Within DFT-r2SCAN, cubic PtRh₅Te₈ [#216] is found to have a field gradient Vzz (Pt) of 0.00 ×10²¹ V/m².
Within r²SCAN+rVV10, MgGaAlTe3Se [P1] is found to have a field gradient Vzz (Se) of -17.7 ×10²¹ V/m² and a field gradient's asymmetry (Se) of 0.90.
Sc3IrIn2Al3 [P-62m] was studied in DFT-r2SCAN, where its field gradient Vzz (Sc) equals 1.38 ×10²¹ V/m², its field gradient's asymmetry (Sc) equals 0.23, its quadrupole coupling size (Sc) equals 7.32 MHz, its highest NQR line (Sc) equals 1.56 MHz, its field gradient Vzz (In) equals -8.19 ×10²¹ V/m² and its field gradient's asymmetry (In) equals 0.00.
Within DFT-r2SCAN, La3Pd2ZnIn3 [P-62m] is found to have a field gradient Vzz (La) of -6.47 ×10²¹ V/m², a field gradient's asymmetry (La) of 0.24, a quadrupole coupling size (La) of 32.2 MHz, a highest NQR line (La) of 6.86 MHz, a field gradient Vzz (Pd) of 15.5 ×10²¹ V/m² and a field gradient's asymmetry (Pd) of 0.00.
Within DFT-r2SCAN, hexagonal Al₃RhSc₂ [#194] is found to have a field gradient Vzz (Al) of -1.59 ×10²¹ V/m², a field gradient's asymmetry (Al) of 0.19, a quadrupole coupling size (Al) of 5.65 MHz and a highest NQR line (Al) of 1.68 MHz.
Within r²SCAN+rVV10, cubic I₈Li₆Zn [#225] is found to have a field gradient Vzz (Li) of 0.00 ×10²¹ V/m² and a field gradient Vzz (Zn) of 0.00 ×10²¹ V/m².
Within DFT-r2SCAN, ScZrNi10 [Pmmm] is found to have a field gradient Vzz (Sc) of 4.10 ×10²¹ V/m², a field gradient's asymmetry (Sc) of 0.04, a quadrupole coupling size (Sc) of 21.8 MHz, a highest NQR line (Sc) of 4.67 MHz, a field gradient Vzz (Zr) of 9.53 ×10²¹ V/m² and a field gradient's asymmetry (Zr) of 0.04.
Within DFT-r2SCAN, MgRhSi [Pnma] is found to have a field gradient Vzz (Si) of 3.35 ×10²¹ V/m² and a field gradient's asymmetry (Si) of 0.27.
Within DFT-r2SCAN, tetragonal BiInNb₂Rh₂ [#122] is found to have a field gradient Vzz (Nb) of -3.53 ×10²¹ V/m², a field gradient's asymmetry (Nb) of 0.92, a quadrupole coupling size (Nb) of 27.4 MHz, a highest NQR line (Nb) of 4.23 MHz, a field gradient Vzz (Rh) of -4.63 ×10²¹ V/m² and a field gradient's asymmetry (Rh) of 0.99.
Within DFT-r2SCAN, tetragonal Ac₂CuKO₅ [#127] is found to have a field gradient Vzz (K) of -2.37 ×10²¹ V/m², a field gradient's asymmetry (K) of 0.00, a quadrupole coupling size (K) of 3.45 MHz, a highest NQR line (K) of 1.73 MHz, a field gradient Vzz (Cu) of -8.51 ×10²¹ V/m² and a field gradient's asymmetry (Cu) of 0.18.
tetragonal Fe₂NNiPd [#123] was studied in DFT-r2SCAN, where its field gradient Vzz (Fe) equals -7.04 ×10²¹ V/m², its field gradient's asymmetry (Fe) equals 0.80, its field gradient Vzz (Ni) equals 1.82 ×10²¹ V/m², its field gradient's asymmetry (Ni) equals 0.00, its quadrupole coupling size (Ni) equals 7.14 MHz and its highest NQR line (Ni) equals 3.57 MHz.
Within DFT-r2SCAN, CaIr2Ge2 [P4/nmm] is found to have a field gradient Vzz (Ca) of 0.79 ×10²¹ V/m², a field gradient's asymmetry (Ca) of 0.00, a quadrupole coupling size (Ca) of 0.784 MHz and a highest NQR line (Ca) of 0.168 MHz.
Within DFT-r2SCAN, monoclinic Eu₅O₁₂Re₂ [#12] is found to have a field gradient Vzz (Re) of -30.4 ×10²¹ V/m², a field gradient's asymmetry (Re) of 0.58, a quadrupole coupling size (Re) of 1424 MHz and a highest NQR line (Re) of 403 MHz.
Within DFT-r2SCAN, orthorhombic CCuHf₃ [#63] is found to have a field gradient Vzz (Cu) of -3.82 ×10²¹ V/m², a field gradient's asymmetry (Cu) of 0.92, a quadrupole coupling size (Cu) of 20.3 MHz, a highest NQR line (Cu) of 11.5 MHz, a field gradient Vzz (C) of 0.37 ×10²¹ V/m² and a field gradient's asymmetry (C) of 0.26.
Within DFT-r2SCAN, rhombohedral CaLaNS [#160] is found to have a field gradient Vzz (Ca) of -0.24 ×10²¹ V/m², a field gradient's asymmetry (Ca) of 0.00, a quadrupole coupling size (Ca) of 0.242 MHz, a highest NQR line (Ca) of 0.052 MHz, a field gradient Vzz (La) of 6.64 ×10²¹ V/m² and a field gradient's asymmetry (La) of 0.00.
tetragonal CaSr₅Zn₄ [#123] was studied in DFT-r2SCAN, where its field gradient Vzz (Ca) equals 0.04 ×10²¹ V/m², its field gradient's asymmetry (Ca) equals 0.00, its quadrupole coupling size (Ca) equals 0.040 MHz and its highest NQR line (Ca) equals 0.009 MHz.
Within r²SCAN+U, tetragonal F₈Li₂VYb [#82] is found to have a field gradient Vzz (V) of 0.37 ×10²¹ V/m², a field gradient's asymmetry (V) of 0.00, a quadrupole coupling size (V) of 0.469 MHz and a highest NQR line (V) of 0.100 MHz.
Within r²SCAN+rVV10, monoclinic CdCN₃H₆I₃ [#9] is found to have a field gradient Vzz (Cd) of 5.18 ×10²¹ V/m², a field gradient's asymmetry (Cd) of 0.77, a field gradient Vzz (C) of 2.69 ×10²¹ V/m² and a field gradient's asymmetry (C) of 0.06.
Within DFT-r2SCAN, BaLaIn4 [F-43m] is found to have a field gradient Vzz (Ba) of 0.00 ×10²¹ V/m², a field gradient Vzz (La) of 0.00 ×10²¹ V/m², a field gradient Vzz (In) of 7.58 ×10²¹ V/m², a field gradient's asymmetry (In) of 0.00, a quadrupole coupling size (In) of 142 MHz and a highest NQR line (In) of 23.6 MHz.
Within r²SCAN+rVV10, rhombohedral Te [#148] is found to have a field gradient Vzz (Te) of -63.4 ×10²¹ V/m² and a field gradient's asymmetry (Te) of 0.58. Measurements on Te (P3121) find a field gradient asymmetry of 0.64 (for Te, at 4.2 K, by Mössbauer spectroscopy, on a single crystal).
Within r²SCAN+U, TmCrO3 [Pnma] is found to have a field gradient Vzz (Cr) of 0.86 ×10²¹ V/m², a field gradient's asymmetry (Cr) of 0.31, a quadrupole coupling size (Cr) of 3.11 MHz and a highest NQR line (Cr) of 1.58 MHz.
Within DFT-r2SCAN, monoclinic Ag₄FO [#10] is found to have a field gradient Vzz (O) of 8.96 ×10²¹ V/m², a field gradient's asymmetry (O) of 0.45, a quadrupole coupling size (O) of 5.55 MHz, a highest NQR line (O) of 1.60 MHz, a field gradient Vzz (F) of 5.99 ×10²¹ V/m² and a field gradient's asymmetry (F) of 0.18.
Within DFT-r2SCAN, monoclinic FeGa₁₂Mn [#6] is found to have a field gradient Vzz (Mn) of 2.05 ×10²¹ V/m², a field gradient's asymmetry (Mn) of 0.23, a quadrupole coupling size (Mn) of 16.3 MHz, a highest NQR line (Mn) of 4.85 MHz, a field gradient Vzz (Fe) of 2.86 ×10²¹ V/m² and a field gradient's asymmetry (Fe) of 0.89.
Within DFT-r2SCAN, orthorhombic Au₃Cu₄In [#51] is found to have a field gradient Vzz (In) of 1.52 ×10²¹ V/m², a field gradient's asymmetry (In) of 0.23, a quadrupole coupling size (In) of 28.4 MHz and a highest NQR line (In) of 4.71 MHz.